First-principles data

r2SCAN meta-GGA predicts that Sc₁₂In₃Al (#123) has a volume of 22.9 Å³ per atom.
r2SCAN meta-GGA predicts that Mg₁₆Zn₁₂Sn (#8) has a volume of 18.4 Å³ per atom.
r2SCAN meta-GGA gives Y₂PaMoO₈ (#65) a volume of 14.1 Å³ per atom.
r2SCAN meta-GGA gives IrB (iridium monoboride) (#187) a volume of 10.8 Å³ per atom.
r2SCAN+rVV10 gives C₈H₁₀F₃N₃O₄ (#1) a volume of 9.1 Å³ per atom.
r2SCAN meta-GGA predicts that ZnRhPuO6 (P-31c) has a volume of 11.5 Å³ per atom.
r2SCAN meta-GGA predicts that Li3CmAs2 (P-3m1) has a volume of 18.0 Å³ per atom.
r2SCAN meta-GGA gives Ta2Co3Zn2 (R-3m) a volume of 13.9 Å³ per atom.
r2SCAN+rVV10 predicts that Fr₅ClF₄ (#12) has a volume of 31.0 Å³ per atom.
r2SCAN+rVV10 gives Ba₄TaAs₄ (#137) a volume of 34.2 Å³ per atom.
r2SCAN meta-GGA gives Zr₆RhAu₅ (#12) a volume of 19.4 Å³ per atom.
r2SCAN meta-GGA predicts that TiTaCrCo (#216) has a volume of 13.8 Å³ per atom.
r2SCAN+rVV10 predicts that C₄H₈Cl₂NpO₃ (#15) has a volume of 11.8 Å³ per atom. Experiment gives it a volume of 12.58 Å³/atom (100 K, diffraction).
r2SCAN meta-GGA gives NbMnRh₂ (#123) a volume of 14.8 Å³ per atom.
r2SCAN meta-GGA predicts that LaY₂ScSe₄ (#10) has a volume of 24.3 Å³ per atom.
r2SCAN meta-GGA gives Ba₆Cu₂Al (#71) a volume of 41.4 Å³ per atom.
r2SCAN+rVV10 gives RbCaIBr₂ (#99) a volume of 39.4 Å³ per atom.
r2SCAN meta-GGA predicts that YCu2Zn10 (Fmmm) has a volume of 14.7 Å³ per atom.
r2SCAN meta-GGA gives PtO(PO₄) (#15) a volume of 11.4 Å³ per atom.
r2SCAN meta-GGA gives Ba₁₀LaBi₉O₃₀ (#2) a volume of 16.7 Å³ per atom.
r2SCAN meta-GGA predicts that CaPdIn5 (P4/mmm) has a volume of 23.8 Å³ per atom.
r2SCAN+U predicts that BiNiNpO6 (P-31c) has a volume of 13.7 Å³ per atom.
r2SCAN+rVV10 predicts that C₆H₁₃HgNO₂Se (#4) has a volume of 10.3 Å³ per atom. As measured, it has a volume of 11.13 Å³/atom (293 K, diffraction).
r2SCAN meta-GGA gives YAc₃O₆ (#148) a volume of 19.1 Å³ per atom.
r2SCAN meta-GGA gives Ba₅In₃Ga₂Sn (#187) a volume of 34.3 Å³ per atom.
r2SCAN meta-GGA predicts that Sr₂Cu₄Ge₃Sb (#115) has a volume of 19.4 Å³ per atom.
r2SCAN meta-GGA gives Mo₆Fe₃PtN₂ (#4) a volume of 12.8 Å³ per atom.
r2SCAN meta-GGA predicts that HfPtZn (Cmcm) has a volume of 17.0 Å³ per atom.
r2SCAN meta-GGA predicts that Sr₂Au₃ZnSn₄ (#115) has a volume of 24.8 Å³ per atom.
r2SCAN meta-GGA gives Hf₃Nb₃Sn₂ (#155) a volume of 20.1 Å³ per atom.
r2SCAN meta-GGA predicts that Y₂CoRhC (#123) has a volume of 17.4 Å³ per atom.
r2SCAN+U gives Ba₃FeRu₂O₉ (#194) a volume of 13.4 Å³ per atom.